Calculated properties

With PET-OMat-S (machine-learned potential), we obtain for Sn<sub>2</sub>NiCu<sub>2</sub>Ag<sub>3</sub> in No. 6 (ε<sub>biax</sub> = -2.25% in the (001) plane) a strain energy E<sub>s</sub> of 5.614 meV/atom and a mean in-plane stress σ<sub>∥</sub> (positive = tensile) of -2.322 GPa. As measured, unstrained SrSnO3 (Pnma) has a volume of 13.07 Å³/atom (diffraction). Calculations on SrSnO3 in Imma (+0.8% uniaxial strain along [100]) with DFT (PBE) yield an average volume per atom of 13.9 Å^3/atom. Calculations on CoAg2Al2 in R-3m (spins ferromagnetic) with WC yield a calculated E<sub>g</sub> of 0.00 eV. With HSE06 hybrid DFT, we obtain for cubic perovskite TiPbO<sub>3</sub> (pressure: 4 GPa) a calculated smallest direct gap of 2.695 eV. Calculations on InGaPSb in P3m1 (-1.6% biaxial strain in the (0001) plane) with DFT (PBE) yield a strain component in the direction normal to (0001) of 0.847 %. Calculations on Ti<sub>3</sub>C<sub>2</sub> in No. 160 (ε<sub>biax</sub> = +3% in the (0001) plane) with WC yield a mean density of states in a window of roughly ±0.2 eV centred on E<sub>F</sub> of 0.452 states/eV per atom. With PBE+U, we obtain for NiCoSrBaO<sub>5</sub> in No. 47 (pressure: 6 GPa) (remark: doubtful: the cell isn't fully relaxed) a mean density of states in a window of roughly ±0.2 eV centred on E<sub>F</sub> of 0.605 states/eV per atom, a spin polarization ratio near the Fermi energy of -64.34 % and a max. atomic spin moment m<sub>s</sub> of 3.104 μB. Calculations on SnSiO4 in I41md with r2SCAN0 yield a calculated smallest direct gap of 5.558 eV.